Simulation summary

- sodium telluride (Na<sub>2</sub>Te) in #225, at 4.5 GPa: DFT (PBEsol) cell parameter a 6.870 Å, mass density 3.555 g/cm³, average nearest-neighbor distance ⟨d<sub>NN</sub>⟩ 2.975 Å, shortest Na–X distance (X in the first shell) 2.975 Å, longest Na–neighbour distance in the first coordination sphere 2.975 Å, volume strain ε<sub>V</sub> -14.46 % [lab value: Na2Te (Fm-3m) at ambient pressure: density 2.9 g/cm³; Na2Te (antifluorite, Fm-3m) at ambient pressure: a = 7.329 Å]
- W-Ag compound W<sub>3</sub>Ag in #221: r2SCAN meta-GGA cell parameter a 3.990 Å, mass density 17.23 g/cm³, average nearest-neighbor distance ⟨d<sub>NN</sub>⟩ 2.822 Å
- D022 Al<sub>3</sub>V, +2% biaxial strain in the (001) plane: r2SCAN meta-GGA cell parameter a 3.819 Å, lattice constant c 8.179 Å, mass density 3.672 g/cm³, average nearest-neighbor distance ⟨d<sub>NN</sub>⟩ 2.700 Å, shortest V–X distance (X in the first shell) 2.700 Å, longest V–neighbour distance in the first coordination sphere 2.798 Å [lab value: unstrained Al3V (I4/mmm): a = 3.78, c = 8.321 Å (diffraction)]
- rock-salt TiN in Fm-3m, at 3 GPa: DFT (PBEsol) cell parameter a 4.190 Å, mass density 5.585 g/cm³, average nearest-neighbor distance ⟨d<sub>NN</sub>⟩ 2.095 Å, shortest Ti–X distance (X in the first shell) 2.095 Å, longest Ti–neighbour distance in the first coordination sphere 2.095 Å, volume strain ε<sub>V</sub> -0.967 % [lab value: TiN (Fm-3m) at ambient pressure: a = 4.246 Å (298 K, powder XRD); TiN (face-centred cubic, Fm-3m) at ambient pressure: density 5.43 g/cm³]